formula; space group; functional; result; observed
CaIrO3-type CoNaF3; -; r2SCAN+U; total magnetic moment per atom 0.0 μB/atom; -
cubic TaSi; P213, No. 198; r2SCAN; atomic volume 16 Å³/atom; -
trigonal ZnBiSeBr3; P3m1, No. 156; r2SCAN+rVV10; atomic volume 28 Å³/atom; -
orthorhombic NbTaBaO6; Pmc21, No. 26; r2SCAN; E_form -3.2 eV per atom; -
rhombohedral NbCuO3; R3c, No. 161; HSE06; calculated minimum direct energy gap 1.75 eV; NbCuO3 (C2/m): smallest direct gap 2.09 eV (powder, diffuse reflectance)
cubic Zr3MgP4; Pm-3m, No. 221; r2SCAN; intrinsic resistivity at 300 K 30 uOhm cm; -
YAuAl3; I4mm; r2SCAN; total magnetic moment per atom 0.0 μB/atom; -
hexagonal La2B3N3; P-62m, No. 189; r2SCAN; total magnetic moment per atom 0.0 μB/atom; -